DFT results

1. PbFe2Cl6 (P-31m): MACE-MPA-0 (machine-learned potential) (remark: without LO-TO splitting) top optical phonon 252 cm⁻¹
2. Sr2Mn4Si3Ge (Amm2), at 2 GPa: SevenNet-0 (machine-learned potential) volume 17.5 Å³ per atom
3. BaPdBN (P4/nmm): DFT-PBEsol energy of formation -0.85 eV per atom
4. NbSn2Se2Te4 (P3m1): optPBE-vdW energy of formation -0.19 eV per atom
5. C5H8O3 (C2/c): optB88-vdW theoretical smallest direct gap 6.317 eV
6. C4H5N3O2 (P1), -2% uniaxial strain along [010]: rVV10 volume 9.1 Å³ per atom [measured: unstrained C4H5N3O2 (P1): volume = 9.69 Å³/atom (105 K, diffraction)]
7. LiLa2RuO6 (C2/m): DFT-r2SCAN largest spin moment on one atom 2.012 μB [measured: LiLa2RuO6 (P21/c): ordered moment = 2.2 μB (for Ru, give or take 0.2, by neutron diffraction)]
8. Cu6AlGe (P4/mmm): DFT-PBEsol (remark: without LO-TO splitting) top optical phonon 299 cm⁻¹
9. PtAgNi2Al4 (Amm2), on the lattice of PtCoNi2Al4: DFT-PBEsol density of states within about 0.2 eV of the Fermi level 0.289 states/eV per atom
10. α-rhombohedral B, +0.8% uniaxial strain along [11-20]: DFT-PBEsol (remark: doubtful: two programs disagree under PBEsol) mean electron mass 2.07 electron masses [measured: unstrained B (β-rhombohedral, R-3m): electron mass = 4.5 m_e]
11. TiMnCo4 (F-43m), +3% biaxial strain in the (001) plane, other dimensions held: MACE-MPA-0 (machine-learned potential) energy relative to the unstrained cell 22.33 meV/atom, mean in-plane stress, positive in tension 8.918 GPa
12. Mg2ZrGeO6 (R3): DFT-HSE06 theoretical smallest direct gap 6.189 eV